Pd6GeSi2 [P31m] / DFT-PBEsol / lattice parameter a 6.524 Å / cell length c 3.471 Å
PtAs2 [No. 164], neutral Pt vacancy, 27-atom cell, As-rich / DFT (LDA) (remark: doubtful: it includes the strain energy of another functional's geometry) / ΔE_f 0.98 eV
InP(110) slab, 10.4 Å film / DFT-PBEsol / EA 4.21 eV; vs experimental value: electron affinity = 4.4 eV ((110) face, derived from the photoelectric threshold)
gamma-AlTi(101) slab, 6.9 Å film / PET-MAD-S 1.6 (machine-learned potential) / E_surf 1.87 J/m²
Al3InGa4As8 [R3m] / GFN1-xTB (tight binding) / volume per atom 23.2 Å3/atom
ordered RuGe0.5Si0.5 [No. 4] / DFT-PBE / formation energy from the elements -0.43 eV/atom
Si2CGe [P3m1], (11-20) surface, 5.2 Å film / DFT-PBE (remark: doubtful: it includes the strain energy of another functional's geometry) / E_surf 0.56 J/m²
ZnSiN2 [No. 156] / GLLB-SC / directionally averaged hole effective mass (harmonic mean) 0.701 mₑ
Pt2GeSi [Pmn21] / rev-vdW-DF2 / N(E) within ~0.2 eV of E_F 0.251 states/eV per atom
MgCdSi2As4 [I-4], Sn substituting for As, 1 in 20 / optB88-vdW (remark: doubtful: it includes the strain energy of another functional's geometry) / energy of substitution 1.48 eV
Cu2SrSb2(100) slab [No. 129], 4.5 Å film / DFT-r2SCAN / work function 3.93 eV
Pt2SnS3Se3, neutral S vacancy (site 3 of 3) in a sheet, 27-atom cell / DFT-PBE (remark: doubtful) / EA 4.42 eV
NbVSe4(100) slab [No. 65], 8.7 Å film / DFT-PBEsol / work function 5.08 eV
ZrFe2Si2(100) slab [No. 139], 7.6 Å film / DFT-PBEsol (remark: doubtful) / N(E) within ~0.2 eV of E_F 0.953 states/eV per atom
wurtzite CdO, neutral Cd interstitial, 36-atom cell / DFT-PBEsol / max. displacement of host atoms 0.363 Å
KZn4AsO3 [P-6m2] / SevenNet-0 (machine-learned potential) / volume per atom 17.6 Å3/atom